Calculated properties

At the PBEsol level, ordered In<sub>0.25</sub>Al<sub>0.75</sub>As (space group Amm2) shows a volume of 24.1 A^3/atom. According to PBEsol, La<sub>2</sub>TiScSe<sub>6</sub> (space group Fm-3m) (at a pressure of 1 GPa) has a volume of 24.1 A^3/atom. According to optB88-vdW, C<sub>2</sub>I<sub>4</sub>O<sub>2</sub>Pt<sub>2</sub> (space group C2/c) (at a pressure of 2 GPa) has a volume of 25.7 A^3/atom. At the optB88-vdW level, SrRu2O6 (space group P-31m) shows a volume of 13.7 A^3/atom. At the r2SCAN+D3(BJ) level, GaYN<sub>2</sub> (space group P-3m1) shows a volume of 14.2 A^3/atom. At the r2SCAN level, MgTl<sub>2</sub>CdF<sub>6</sub> (space group P4/mmm) (at a pressure of 3 GPa) shows a volume of 14.9 A^3/atom. According to MACE-MPA-0 (machine-learned potential), LaZrPd<sub>6</sub> (space group P4/mmm) (uniaxial [100] strain of -0.75%) has a volume of 17.7 A^3/atom. At the PBEsol level, CoAg<sub>3</sub>Cu<sub>4</sub> (space group P2/m) shows a volume of 13.3 A^3/atom. At the SCAN+rVV10 level, Pb<sub>2</sub>TiTaO<sub>6</sub> (space group P4/mmm) shows a volume of 12.7 A^3/atom. At the r2SCAN level, SrMgSb (space group I4/mmm) shows a volume of 29.7 A^3/atom. According to EAM (force field), Mo<sub>3</sub>Co<sub>3</sub>Cu (space group R3m) (at a pressure of 16 GPa) has a volume of 12.6 A^3/atom. At the PET-MAD-S 1.6+D3(BJ) (machine-learned potential) level, Ga<sub>6</sub>Al<sub>2</sub>Se<sub>5</sub>S<sub>3</sub> (space group P3m1) shows a volume of 23.3 A^3/atom. According to PBEsol, TiWMoCo (space group Imm2) (uniaxial [010] strain of +0.5%) has a volume of 14.3 A^3/atom. At the PBEsol level, Nb<sub>3</sub>Si<sub>4</sub>C<sub>7</sub> (space group R3m) shows a volume of 11.9 A^3/atom. According to PBEsol, Ni7Ga (space group I4/mmm) has a volume of 10.7 A^3/atom. According to mBEEF, LaYLu<sub>2</sub>O<sub>6</sub> (space group P4/mmm) has a volume of 14.8 A^3/atom. At the PBEsol level, Mn<sub>4</sub>Fe<sub>8</sub>CoNi (space group C2) (remark: doubtful) shows a volume of 10.3 A^3/atom. At the r2SCAN+D4 level, CH7N7O4 (space group Pc) shows a volume of 9.0 A^3/atom. When it is measured, the volume is 9.59 Å³/atom (293 K, diffraction). According to PET-OMat-S (machine-learned potential), RhIn3 (space group P42/mnm) (+0.75% biaxial strain in the (110) plane) has a volume of 23.2 A^3/atom. According to PBEsol, Ru<sub>2</sub>CoNiAl<sub>4</sub> (space group P4/mmm) (ordered P4/mmm structure with 33% unlike-atom pairs) has a volume of 12.4 A^3/atom. At the CHGNet 0.3.0 (machine-learned potential) level, LiNbO3-type zinc metastannate shows a volume of 11.8 A^3/atom. At the r2SCAN level, LaPtSn (space group F-43m) shows a volume of 27.0 A^3/atom. Experiment gives LaPtSn (Pnma) a volume of 23.63 Å³/atom (diffraction). At the MACE-MPA-0 (machine-learned potential) level, Na<sub>3</sub>BrI<sub>2</sub> (space group Cc) (ordered P1 structure with 56% unlike-atom pairs) shows a volume of 42.4 A^3/atom. According to rigid-ion Morse (force field), α-strontium aluminate (biaxially strained by -0.5% in the (010) plane) has a volume of 13.2 A^3/atom. In experiments on unstrained SrAl2O4 (P21), the volume is 13.71 Å³/atom (diffraction). At the PET-OMAD-S (machine-learned potential) level, LuMoN<sub>3</sub> (space group Ama2) shows a volume of 13.8 A^3/atom. At the TM level, L12 Mn<sub>3</sub>Ge shows a volume of 11.7 A^3/atom. At the mBEEF level, SrPb2Sb2 (space group R-3m) shows a volume of 35.4 A^3/atom. At the PET-MAD-S 1.6+D3(BJ) (machine-learned potential) level, Ag<sub>2</sub>In<sub>4</sub>BiSbS<sub>4</sub> (space group C222) shows a volume of 27.8 A^3/atom. At the SOGGA11 level, Sr2GaSiN (space group P21/m) shows a volume of 24.5 A^3/atom. At the HSEsol+SOC level, ScPtAgAl (space group F-43m) shows a volume of 16.3 A^3/atom. At the GFN1-xTB (tight binding) level, Ga<sub>2</sub>SiO<sub>5</sub> (space group Pnma) shows a volume of 12.2 A^3/atom. According to SevenNet-l3i5 (machine-learned potential), HfCr2N (space group Cmmm) has a volume of 12.5 A^3/atom.